Computed values

vdW-DF2 predicts that CaIn2S3O (space group Cm) has a calculated energy gap of 1.15 eV.
DFT-PBEsol predicts that Rb₃LuBrCl₅ (space group P1) has a formation energy from the elements of -2.13 eV atom⁻¹.
DD-RSH-CAM gives Ag₃AuSe₂ (space group R32) a calculated smallest direct gap of 2.109 eV. Experimentally, Ag3AuSe2 (I4132) has a band gap of 0.9 eV (powder, diffuse reflectance).
PET-OMat-S (machine-learned potential) predicts that Sn₄PbTe₅ (space group I4) has a formation energy from the elements of -0.32 eV atom⁻¹.
SevenNet-l3i5 (machine-learned potential) gives Lu₂C₃N₆ (space group R3̄c) a lowest ω_opt(Γ) (< 0 if imaginary) of 54.06 cm^-1.
DFT-r2SCAN gives Sc₂GeS (space group P6₃/mmc) a DOS within ~0.2 eV of E_F of 0.236 states/eV per atom.
DFT-r2SCAN gives Ca2Rh3Ni (space group R-3m) (-2% uniaxial strain along [1-100]) a DOS within ~0.2 eV of E_F of 0.820 states/eV per atom, an energy relative to the unstrained structure of 3.273 meV per atom and a uniaxial stress (tension positive) of -3.111 GPa.
DFT-HSE06 predicts that LuInC₃N₆ (space group R3) has a hole conductivity effective mass (directional harmonic mean) of 1.527 m0, a G_VRH of 26.85 GPa, an aggregate Young's modulus Y (VRH) of 70.27 GPa, a highest Γ-point phonon frequency of the simulation cell of 2119 cm^-1, an enthalpy of mixing ΔH_mix from the R32 end members Lu₂C₃N₆ and In₂C₃N₆ of 1.394 meV per atom and an isotropic Poisson ratio (VRH) of 0.309.
DFT-PBEsol gives CdZn₂S₂Te (space group Imm2) an average volume per atom of 23.6 Å³/atom.
AM05 gives Co₂FePb (space group Fm3̄m) a net magnetic moment μ of 1.39 μ_B/atom.
DFT-PBEsol gives NbGa (space group P2₁/m) a DOS within ~0.4 eV of E_F of 0.315 states/eV per atom.
DFT-HSE06 predicts that Nb₃Cr (space group P4/mmm) has an average volume per atom of 16.2 Å³/atom.
DFT-r2SCAN predicts that HfMoTi₂N₄ (space group Pmm2) has a room-temperature resistivity of 54.6 μΩ-cm.
revPBE0 predicts that Sr₂OTe (space group P4/nmm) has a calculated smallest direct gap of 3.581 eV.
optB88-vdW predicts that La₂GeMoO₈ (space group I4̄) ((001) biaxial strain, ε = +1.6%) has a calculated energy gap of 2.51 eV.
DFT-HSE06 predicts that CaC₂N₂S₂ (space group C2/c) has a cell length a of 9.941 angstrom, a lattice parameter b of 6.387 angstrom, a unit cell dimension c of 7.827 angstrom, a ρ_calc of 2.088 g cm⁻³, a nearest-neighbor distance averaged over all atoms of 1.497 angstrom and a ∠(a, c) of the conventional cell of 89.69 degrees. Measurements on it find a = 9.617, b = 6.424, c = 7.872 Å (single crystal, single-crystal diffraction, on the paper's own axes).
rVV10 gives Ti2WMoS2Se6 (space group Pmm2) (+2% biaxial strain in the (010) plane) an average volume per atom of 21.8 Å³/atom.
DFT-r2SCAN predicts that MgPt2 (space group P-62m) has a DOS within ~0.2 eV of E_F of 0.429 states/eV per atom, a free-carrier plasma energy averaged over all directions of 5.547 eV, a bare in-plane plasma frequency ω_p,ab of 5.908 eV, an unscreened plasma frequency along c of 4.744 eV, a mean ρ_0 × λ over crystal directions of 10.81 10⁻¹⁶ Ω m² and a basal-plane resistivity scaling figure of merit (ρ_0λ) of 9.692 10⁻¹⁶ Ω m².
DFT-PBEsol predicts that Sr₆AsN (space group C2/m) (remark: without LO-TO splitting) has an ω_max(Γ) of 267 cm^-1.
PET-OMat-S+D3(BJ) (machine-learned potential) gives InGa₅Se₆ (space group Cm) a formation energy from the elements of -0.53 eV atom⁻¹.
DFT-HSE06 gives Ba₅Sb₂OTe (space group P4/mmm) a calculated smallest direct gap of 1.097 eV.
DFT-HSE06 gives LiO₄Cl (space group I4̄2m) (remark: doubtful: it relaxed to a cell whose proportions differ from the given one's by over 8%) an average volume per atom of 12.6 Å³/atom. In the lab, LiO4Cl (Pnma) shows a volume of 11.91 Å³/atom (173 K, diffraction).
DFT-PBEsol gives LuCuSSe (space group P3m1) a formation energy from the elements of -1.27 eV atom⁻¹.
DFT-HSE06 gives AgAl (space group P4₂/mmc) a calculated energy gap of 0.00 eV.
PET-OMAD-S (machine-learned potential) predicts that In₄Al₂PBi₅ (space group P3m1) has an elastic stiffness coefficient c44 of 14.59 GPa, an isotropic Poisson ratio (VRH) of 0.335, a polycrystalline P-wave velocity of 2.988 km/s, a speed of sound (shear waves, polycrystal) of 1.490 km/s and an elastic-constant Debye temperature T_D of 154.2 K.
DFT-r2SCAN gives LaCuS2 (space group P3m1) (at 2 GPa) a ΔV/V_0 of -2.755 %.
r²SCAN+D3(BJ) gives SnSSe (space group P3m1) (remark: without LO-TO splitting) an ω_max(Γ) of 341 cm^-1.
DFT-r2SCAN predicts that YGe (space group P21/m) has an average volume per atom of 22.7 Å³/atom.
EV93 gives MgCdSnS₃ (space group P3m1) a calculated energy gap of 0.92 eV.
vdW-DF-cx gives CoNiAgIr (space group Pmm2) a net magnetic moment μ of 0.67 μ_B/atom.
BEEF-vdW gives YCoC (space group P4₂/mmc) (remark: doubtful) an average volume per atom of 15.2 Å³/atom.
DFT-HSE06 gives lanthanum tungsten nitride (space group Pmc2₁) a calculated smallest direct gap of 1.943 eV. Measurements on LaWN3 (R3c) find a smallest direct gap of 2.2 eV (powder).